Crystal & Symmetry & Theory & Remark & Highest-frequency Γ mode without LO–TO splitting [cm⁻¹] & experimental value \\
\hline
Ba₂Bi₂O₁₃Si₄ & No. 15 & r²SCAN & without LO-TO splitting & 1067 & - \\
CsTlI4 & P21/c & r2SCAN+rVV10 & without LO-TO splitting & 163 & - \\
Ge₂La₆MgS₁₄ & No. 143 & r²SCAN & without LO-TO splitting & 427 & - \\
Yb4Mg3H14 & P-62m & r²SCAN & has imaginary modes; without LO-TO splitting & 1568 & - \\
CdCl₅Cs₃ & No. 140 & r2SCAN+rVV10 & without LO-TO splitting & 277 & - \\
LaPdGe2 & Cmcm & r²SCAN & without LO-TO splitting & 232 & - \\
AgF₇Sr₃ & No. 63 & r²SCAN & without LO-TO splitting & 374 & - \\
Mn(CO3)(O2) & P1 & r2SCAN+U+rVV10 & without LO-TO splitting & 1495 & - \\
Ba₂BrCuO₂ & No. 166 & r2SCAN+rVV10 & without LO-TO splitting & 650 & - \\
rock-salt NY & - & r²SCAN & without LO-TO splitting & 192 & - \\
BeLiN & No. 14 & r²SCAN & without LO-TO splitting & 1040 & - \\
Mg₄MnS₅ & No. 12 & r²SCAN & without LO-TO splitting & 325 & - \\
BaYCuTe2S & Cmcm & r2SCAN+rVV10 & without LO-TO splitting & 274 & - \\
S₂Se₂Sn₃ & No. 12 & r2SCAN+rVV10 & without LO-TO splitting & 280 & - \\
O₄V₂Zn & No. 88 & PBEsol+U & without LO-TO splitting & 663 & - \\
ClO₄TmW & No. 2 & r²SCAN & without LO-TO splitting & 1003 & - \\
ReO3-type F₃Sc & - & r²SCAN & without LO-TO splitting & 468 & highest zone-centre phonon = 520 cm⁻¹ (powder, infrared absorption band) \\
CuLaO₃ & No. 57 & r²SCAN & without LO-TO splitting & 675 & - \\
Ca3CrN3 & Cmcm & r²SCAN & without LO-TO splitting & 782 & - \\
Bi₂O₆PtZn & No. 14 & r²SCAN & without LO-TO splitting & 617 & - \\
La3Au3Sb4 & I-43d & r2SCAN+rVV10 & without LO-TO splitting & 153 & - \\
beta-Y2Si2O7 & C2/m & r²SCAN & without LO-TO splitting & 1081 & - \\
CaO₁₁Si₄V & No. 33 & r2SCAN+U & without LO-TO splitting & 1149 & - \\
SrMg2CrN4 & Pmn21 & r²SCAN & without LO-TO splitting & 898 & - \\